First-principles data

Q: What does HSE06@PBE give for the AlB₂N₃ (010) surface (Cm, No. 8) (7.9 Å thick film)?
A: The computed minimum direct band gap is 3.633 eV.

Task: estimate the DFT (PBE) result for the (11-20) facet of PbCdTe₂ (lead cadmium telluride) (R-3m, No. 166) (11.2 Å thick film) (remark: doubtful: the gap is so narrow that the bands may be crossed or inverted).
Answer: computed minimum direct band gap 0.179 eV

Task: estimate the DFT (PBEsol) result for the CGeSn₂ (11-20) surface (P3m1, No. 156) (7.9 Å thick film).
Answer: computed minimum direct band gap 0.604 eV

Task: estimate the GLLB-SC result for zinc silicon nitride (ZnSiN₂) (R3m, No. 160).
Answer: computed minimum direct band gap 1.869 eV

Task: estimate the HSE06@PBE result for the AsGaInP (11-20) surface (R3m, No. 160) (12.4 Å thick film).
Answer: computed minimum direct band gap 1.529 eV

Q: What does DFT (PBE) give for cesium hexaiodostannate (Cs₂SnI₆) (Fm-3m, No. 225)?
A: The computed minimum direct band gap is 0.254 eV.

Q: What does PW91 give for α-quartz silicon dioxide (P3₁21, No. 152)?
A: The computed minimum direct band gap is 6.196 eV.
Experimentally, SiO2 (P42/mnm) has an optical gap of 8.75 eV (single crystal, 290 K, optical absorption threshold).

Task: estimate the BLYP+D3 result for the ordered Ga₀.₅Al₀.₅Sb (11-20) surface (P3m1, No. 156) (6.6 Å thick film).
Answer: computed minimum direct band gap 1.163 eV

Task: estimate the DFT (r2SCAN) result for the (111) surface of Cs2GeCl6 (Fm-3m) (17.7 Å film).
Answer: computed minimum direct band gap 2.700 eV

Task: estimate the HSE06@PBE result for LiO₂Sb (P4mm, No. 99).
Answer: computed minimum direct band gap 2.132 eV

Task: estimate the RPBE result for the (110) surface of chalcopyrite BeSnAs2 (I-42d) (11.9 Å film).
Answer: computed minimum direct band gap 0.839 eV

Q: What does hybrid DFT (HSE06) give for an isolated sheet of BiSbSeTe₂ (C2/m, No. 12) (layer count 2)?
A: The computed minimum direct band gap is 0.845 eV.

Task: estimate the hybrid DFT (HSE06) result for the zinc-blende aluminum arsenide (110) surface (6.1 Å thick film).
Answer: computed minimum direct band gap 1.199 eV
Measurements on bulk AlAs (zincblende, F-43m) find a smallest direct gap of 3.14 eV (300 K, transmission).

Task: estimate the DFT (PBE) result for PdPtS₂Se₂ (P2₁/c, No. 14).
Answer: computed minimum direct band gap 0.729 eV

Q: What does HSE06@PBE give for the (11-20) surface of wurtzite ZnTe (P63mc) (6.4 Å film)?
A: The computed minimum direct band gap is 3.017 eV.
Experimentally, ZnTe (P63mc) has an optical gap of 3.13 eV (nanostructure, 1.5 nm, (11-20) face, UV-Vis absorption).

Task: estimate the PBEsol0 result for MoCr₂Ge₆ (molybdenum chromium germanide) (C222, No. 21) (remark: doubtful: the step to a band edge, which was taken from another method's bands, may not hold here).
Answer: computed minimum direct band gap 1.657 eV